Computed values

formula  space group  method  computed G0W0 band gap [eV]  measured
ordered Ga1.5Al0.5O3  Pna2_1  G0W0@r²SCAN  5.72  Ga1.5Al0.5O3 (alloy, monoclinic beta, C2/m): band gap = 5.15 eV (film, XPS energy loss onset)
GaTi4Ge2SbO16  Pmma  G0W0@r²SCAN  1.85  -